Computed values

compound	symmetry	case	lab value	theory	remark	result
GeSi3	R3m	-2% biaxial strain in the (0001) plane	-	GGA-PBEsol	-	wavenumber of the lowest-lying optical phonon at the Brillouin zone centre (negative if imaginary) 87.45 cm-1
CdB2ZrO6	R-3, #148	+1% isotropic strain within the (0001) plane	-	GGA-PBE	-	ε⊥ (normal to the (0001) plane) -1.162 %
Al5C3N	P63mc, #186	-	-	HSE06@PBE	-	theoretical minimum vertical band gap 2.591 eV
cuprite-type disilver oxide	-	-	volume = 17.98 Å³/atom (diffraction)	vdW-DF-C09	-	atomic volume 18 Å^3/atom
monoclinic copper difluoride	-	-4.5% axial strain in the [001] direction	unstrained CuF2 (P21/c): volume = 11.45 Å³/atom (diffraction)	GGA-PBE	not the ground state	atomic volume 12 Å^3/atom
In4SbAs3	P-43m, #215	-	-	PBE+D3(BJ)	doubtful: it includes the strain energy of another functional's geometry	E_f -0.1 eV atom⁻¹
titanium iridium silicide (Ti3IrSi4)	Pm, #6	uniaxial strain ∥ [001]: -3%, transverse dimensions constant	-	DFT-LDA	-	near-Fermi-level density of states (DOS, window half-width ≈ 0.2 eV) 0.513 states/eV per atom; strain-induced change in total energy 9.061 meV atom⁻¹; uniaxial stress (tension positive) -7.292 GPa
Zr4InAlC2	P-6m2	-	-	SevenNet-0 (machine-learned potential)	-	wavenumber of the lowest-lying optical phonon at the Brillouin zone centre (negative if imaginary) 47.01 cm-1
Mo4GaAlC2	P-6m2	-	-	optB88-vdW	-	near-Fermi-level density of states (DOS, window half-width ≈ 0.2 eV) 0.553 states/eV per atom
Th2N2BrCl	P21/m, #11	-1.5% isotropic strain within the (001) plane	-	r2SCAN+rVV10	-	theoretical Eg 2.7 eV
Ge3Si3N8	R3, #146	-	-	optB88-vdW	doubtful	directionally averaged hole effective mass (harmonic mean) 1.458 m₀
lithium hydrogen fluoride	P4/mmm, #123	-	-	GGA-PBE	-	atomic volume 12 Å^3/atom